DFT results

When the (11-20) face of Ba6Pd2Zn [P-31m, trigonal] (3.9 Å thick) is calculated with GGA-PBEsol, the surface formation energy is 0.5 J m-2.
When CaZn2Ga3 [P6/mmm] is calculated with r2SCAN+SOC, the electronic density of states near the Fermi level (within about 0.4 eV) is 0.313 states/eV per atom.
When the (1 0 1) face of Hf3Mn2Pd [P4/mmm, tetragonal] (9.0 Å thick) is calculated with r²SCAN, the calculated VBM–CBM gap is 0.0 eV.
We ran optB88-vdW on the (11-20) face of CoInNi2Sb [P-6m2, hexagonal] (6.2 Å thick) and found that its surface formation energy is 1.3 J m-2.
We ran DD-r2SCANH on N substituting for O in Ba2ScAsO6 [Fm-3m] (1 in 24) and found that its calculated max. energy gap near EF is 3.071 eV, its calculated E_LUMO − E_HOMO is 0.000 eV, its total magnetic moment per cell is 1 Bohr magnetons and its max. atomic spin moment ms is 0.711 Bohr magnetons.
We ran r2SCAN+rVV10 on ilmenite nickel(II) titanate and found that its magnetic moment per atom is 0.4 μ_B/atom. Experimentally, it has a saturation moment per atom of 0.446 μB (in a saturating field, 1.5 K, pulsed-field magnetisation).
We ran r²SCAN on Pt-site Zn (Zn_Pt) in Ag5Pt4 [I4/mmm, tetragonal] (1 out of 12) (remark: doubtful) and found that its ΔE_sub is -1.0 eV.
We ran HSE06+D3(BJ) on a 2D sheet of ordered Hf0.5Zr0.5S1.75Se0.25 [Cm, monoclinic] (1 layer thick) and found that its conduction band minimum below the vacuum level is 5.0 eV.
We ran r²SCAN on As-site Sn (Sn_As) (site 2 of 2) in ordered InAs0.75Sb0.25 [I-42m, tetragonal] (1 out of 12) and found that its ΔE_sub is 1.4 eV.
We ran SevenNet-0 (machine-learned potential) on CuRu2Sc8Zn [I4/mmm, tetragonal] and found that its highest Γ-point phonon frequency of the simulation cell is 197.3 cm^-1 and its alloy formation enthalpy from the P4/mmm parent compounds Sc4RuZn and Sc4RuCu is 4.638 meV/atom.
We ran r2SCAN+SOC on Ag4ZnIn2 [C2/m] and found that its electronic density of states near the Fermi level (within about 0.2 eV) is 0.290 states/eV per atom.
When Ti-site vanadium in antiperovskite AlCTi3 (1 out of 24) is calculated with AM05 (remark: doubtful: it includes the strain energy of another functional's geometry), the ΔE_sub is 0.7 eV.
When Sc-site Zr (Zr_Sc) (site 2 of 3) in ordered YSc1.5Al0.5N3 [C2, monoclinic] (1 out of 12) is calculated with LDA (remark: doubtful: it includes the strain energy of another functional's geometry), the ΔE_sub is -0.3 eV.
When the (0001) surface of Ag3Zn3Al [P63/m] (6.7 Å film) is calculated with PET-OMat-S (machine-learned potential), the surface formation energy is 0.7 J m-2.
We ran r²SCAN on PtSr2Zn7 [P-4m2, tetragonal] and found that its electronic density of states near the Fermi level (within about 0.4 eV) is 0.444 states/eV per atom.
We ran LDA on Hg2STe [Fdd2] and found that its calculated VBM–CBM gap is 0.0 eV.
When ordered Zn0.5Cd0.5O2 [P2_1/c, monoclinic] is calculated with MACE-MPA-0 (machine-learned potential), the cell volume per atom is 12 Å³ per atom.
We ran PET-OMat-S (machine-learned potential) on CrIr3 [Pmmn, orthorhombic] (remark: without LO-TO splitting) and found that its highest-frequency Γ mode without LO–TO splitting is 268 cm^-1.
When neutral antisite As on the P sublattice (As_P) in AsP2Y4 [P2_1/m, monoclinic] (28-site supercell) is calculated with r²SCAN, the electronic density of states near the Fermi level (within about 0.4 eV) is 0.544 states/eV per atom.
We ran HSE12s on BiIn5 [R32, rhombohedral] and found that its calculated VBM–CBM gap is 0.0 eV.
When a 2D sheet of S4Se2Sn3 [C2/m, monoclinic] (2-layer slab) is calculated with HSE06@PBE, the calculated VBM–CBM gap is 1.6 eV.
We ran LDA on the (1 1 0) face of CrGa2Ir [Fm-3m, cubic] (10.7 Å thick) (remark: doubtful: it includes the strain energy of another functional's geometry) and found that its surface formation energy is 1.7 J m-2.
We ran GGA-PBEsol on AsGa5NP3 [R3m, rhombohedral] and found that its Hill shear modulus is 46.30 GPa, its E_VRH is 118.2 GPa, its elastic tensor component C11 is 150.0 GPa, its elastic tensor component C12 is 63.07 GPa, its elastic tensor component C13 is 45.44 GPa and its elastic tensor component C33 is 184.3 GPa.
When the (0 1 0) face of Mg6S5Se [C2/m, monoclinic] (11.1 Å thick) is calculated with GGA-PBEsol, the calculated VBM–CBM gap is 1.7 eV.